First-principles data

According to AM05+U, rhombohedral LaFeO3 has a magnetization M of 1.00 μB/atom. In the lab, LaFeO3 (orthorhombic perovskite, Pnma) shows a saturation moment per atom of 0.0088 μB (single crystal, in a saturating field, weak ferromagnetic moment of canted antiferromagnet, bulk).

At the hybrid DFT (HSE06) level, YMnIrGe2 [F222] shows a magnetization M of 0.75 μB/atom.

At the r2SCAN+SOC level, cubic perovskite SrFeO3 [Pm-3m] ([001] axis strained uniaxially by +4.5%) shows a magnetization M of 0.79 μB/atom. In the lab, unstrained SrFeO3 (Pm-3m) shows a saturation moment per atom of 0.7 μB (in a saturating field, 4 K, pulsed-field magnetization along [111]).

According to DFT (r2SCAN), trigonal Ba2TiMnSe6 [P-3m1] (+0.75% isotropic strain within the (0001) plane) (remark: not the ground state) has a magnetization M of 0.30 μB/atom.

According to AM05, cubic MoMn2Al [Fm-3m] has a magnetization M of 0.26 μB/atom.

According to DFT-PBEsol, tetragonal Fe3GeAl2 [P4/mmm] has a magnetization M of 0.17 μB/atom.

According to hybrid DFT (HSE06), orthorhombic Sr2IrRuFe2Pb4 [C222] has a magnetization M of 0.70 μB/atom.

According to PBEsol+SOC, Fe5S4 [I4/m] has a magnetization M of 1.52 μB/atom.

According to DFT (r2SCAN), cubic Mn2CoGe [F-43m] (sheared by +4.5% between the [110] and [001] axes) (remark: doubtful: the run may have ended in a false, metastable or unconverged electronic or spin state) has a magnetization M of 2.22 μB/atom. Experimentally, unstrained Mn2CoGe (F-43m) has a saturation moment per atom of 0.7475 μB (polycrystal, 5 K, SQUID).

At the hybrid DFT (HSE06) level, cubic ScMn5 [F-43m] (remark: not the ground state) shows a magnetization M of 3.34 μB/atom.

At the hybrid DFT (HSE06) level, orthorhombic CoAu5 [Cmmm] (remark: not the ground state) shows a magnetization M of 0.34 μB/atom.

At the DFT-PBEsol level, TaPd2Ni [P4/mmm] (-3.6% biaxial strain in the (001) plane, other dimensions held) shows a magnetization M of 0.00 μB/atom.

According to LAK, Cr2SiMoC4 [P3m1] (on the lattice of Ti2SiMoC4) has a magnetization M of 0.71 μB/atom.

According to hybrid DFT (HSE06), L12 CrPt3 [Pm-3m] has a magnetization M of 0.66 μB/atom. Measurements on it find a saturation moment per atom of 0.63 μB (spontaneous magnetization).

According to DFT (r2SCAN), Mn4Pd3Ni [P4/mmm] has a magnetization M of 2.29 μB/atom.

According to r2SCAN+rVV10, tetragonal PdNi8 [I4/mmm] has a magnetization M of 0.71 μB/atom.

At the DFT (LDA) level, orthorhombic Ni6FeSb [Cmmm] shows a magnetization M of 0.48 μB/atom.

At the PBEsol+SOC level, monoclinic VCdI4 [C2/m] shows a magnetization M of 0.50 μB/atom.

According to hybrid DFT (HSE06), tetragonal CoPt2Ni [P4/mmm] has a magnetization M of 1.10 μB/atom.

According to mBEEF, trigonal Ni9Ga2Ge [P-3m1] has a magnetization M of 0.21 μB/atom.

At the DFT (r2SCAN) level, NiO [R-3m] (-2% uniaxial strain along [1-100]) shows a magnetization M of 0.00 μB/atom.

At the DFT-PBEsol level, monoclinic Ca3CoO6 [C2/m] shows a magnetization M of 0.30 μB/atom.

According to MVS, monoclinic Cd2MnI5Cl [Cm] ([100] axis strained uniaxially by +3%) has a magnetization M of 0.56 μB/atom.

According to hybrid DFT (HSE06), monoclinic Cd2MnICl5 [Cm] has a magnetization M of 0.56 μB/atom.